DFT results

Crystal, Symmetry, experiment, Method, Volume [Å³ per atom]
Cr2Ge3O12, I-4, -, r2SCAN+rVV10, 16
Tl8Al4Si2Te3Se11, P1, -, r2SCAN+rVV10, 30
Na2HgSiSe4, I-4, -, r2SCAN+rVV10, 27
Zn3SbTe2, Cmc21, -, r2SCAN, 28
mercury titanium tantalum oxide (Hg4Ti6Ta4O25), P2/c, -, r2SCAN+U, 13
sodium lutetium iodide (NaLuI4), P2/c, -, HSE06, 43
calcium bismuth iodide (Ca2BiI), R-3m, -, r2SCAN+rVV10, 35
Ca3(PO4)2, P-1, Ca3(PO4)2 (R-3m): volume 11.42 Å³/atom (diffraction), r2SCAN, 13
rubidium gadolinium scandium oxide (Rb3GdSc2O6), P6_3/mcm, -, r2SCAN, 16
titanium oxide (Ti6O7), Fm-3m, -, r2SCAN, 10
La7RhTi7NbSb8O48, P3, -, r2SCAN, 13
radium zirconium nitride (Ra2Zr6N9), P2_1/c, -, r2SCAN, 16